Computed values

According to MACE-MPA-0 (machine-learned potential), Ta₃Mn₈Hg (P3m1) has an elastic constant C44 of 62.35 GPa, a Poisson's ratio from the Hill-averaged bulk and shear moduli of 0.344, a longitudinal sound speed in the polycrystalline material of 4.809 km/s, a transverse elastic wave velocity in the polycrystal of 2.346 km/s and a Debye temperature (elastic) of 330.9 K.
At the LDA level, PdAu₂In₂ (P-3m1) shows a calculated VBM–CBM gap of 0.0 eV.
At the rVV10 level, Nb2Sn2S7Se (P3m1) shows a lowest zone-centre optic mode frequency (negative when imaginary) of 19.75 cm⁻¹.
At the r²SCAN level, thortveitite (Sc2Si2O7) (C2/m) (at 2.5 GPa) shows an effective mass of electrons of 1.93 m₀.
At the PBEsol+DMFT level, TaNb₂Cr₂N₅ (Imm2) (at 5 GPa) shows a largest paramagnetic-state d-shell local moment at long times of 2.498 μ_B and a largest instantaneous d-electron local moment of 2.865 μ_B.
According to r²SCAN, PtZn₇ (Fm-3m) has a volume per atom of 14 Å^3/atom.
At the GGA-PBEsol level, Ag₅Te₂Cl (C2/m) (remark: doubtful: it relaxed to a cell whose proportions differ from the given one's by over 8%) shows a volume per atom of 23 Å^3/atom. In experiments on Ag5Te2Cl (P21/c), the volume is 22.66 Å³/atom (diffraction).
According to GGA-PBEsol, In₂Al₄As₅Sb (P3m1) (-0.5% biaxial strain in the (0001) plane) has a volume per atom of 25 Å^3/atom.
At the GGA-PBEsol level, Lu3CuO6 (P-1) (-1.5% uniaxial strain along [010]) shows a volume per atom of 12 Å^3/atom.
According to PET-MAD-S 1.6+D3(BJ) (machine-learned potential), C₂H₁₂Ga₂N₂ (P2₁/c) has a formation energy per atom of -0.1 eV atom⁻¹.
At the LDA level, AlB₄P₃As₂ (R3m) shows a calculated minimum direct band gap of 1.639 eV.
According to SevenNet-0 (machine-learned potential), CoNi₃Ge₂Si₂ (Amm2) has a volume per atom of 12 Å^3/atom.
According to GGA-PBEsol, Ca₃Cu₂Zn₂P₄ (P-3m1) has an a-axis length of 3.993 Å, a c-axis lattice parameter of 14.53 Å, a mass density of 4.157 g cm⁻³ and a nearest-neighbor distance averaged over all atoms of 2.517 Å. Experiment gives it a = 4.034, c = 14.604 Å (diffraction).
According to r2SCAN+D3(BJ), TiSnPtS₆ (R3) (+2% biaxial strain in the (0001) plane) has a volume per atom of 21 Å^3/atom.
According to vdW-DF-cx, LaAu5 (F-43m) has a N(E) within ~0.2 eV of EF of 0.508 states/eV per atom.
At the vdW-DF-cx level, MnIr2Al4 (R-3m) shows a N(E) within ~0.2 eV of EF of 0.334 states/eV per atom, a spin polarization near the Fermi level of -19.99 % and a maximum local spin moment of 2.977 μ_B.